[HSE06 hybrid DFT] PdSiGe (Pmn21): lowest optical phonon at the zone centre (negative if imaginary) = 55.24 cm⁻¹
[PBEsol+DMFT] Sc2CoIn (P4/mmm), -1% biaxial strain in the (100) plane: largest lasting moment of a d shell in the paramagnet = 0.570 μB, largest instantaneous moment of a d shell = 1.517 μB, mass enhancement of the quasiparticles = 1.729
[rVV10] InGeCrF6 (P3), -1.5% uniaxial strain along [11-20] (remark: doubtful): lattice constant c = 5.279 Å, shortest distance from Ge to its first shell of neighbours = 2.033 Å, longest distance from Ge to its first shell of neighbours = 2.045 Å
[HSE06 hybrid DFT] Zn4Si (I-42m), on the lattice of Au4Si: computed band gap = 0.00 eV
[PET-OMAD-S (machine-learned potential)] Cu4Hg2SiGeS8 (Pm): volume = 19.1 Å³/atom
[DFT (PBEsol)] Mn2AlB2 MAB phase, +2% uniaxial strain along [100]: volume = 8.9 Å³/atom; vs experiment: unstrained Mn2AlB2 (Cmmm): volume = 9.35 Å³/atom (diffraction)
[DFT (PBEsol)] Rb2AuH5 (I4mm), on the lattice of Cs2AuH5 (remark: without LO-TO splitting): highest zone-center phonon frequency = 2023 cm-1
[PBEsol on HSE06 bands+SOC] wurtzite ZnTe (P63mc), +1.8% shear strain between [1-100] and [11-20]: electron mobility at 300 K (mean over directions) = 1255 cm²/(V s), hole mobility at 300 K (mean over directions) = 163.2 cm²/(V s); vs experiment: ZnTe (F-43m): hole mobility = 0.01 m²/(V s), or 100 cm²/(V s) (300 K, p-type); unstrained ZnTe (zincblende, F-43m): electron mobility = 340 cm²/(V s) (300 K, intrinsic)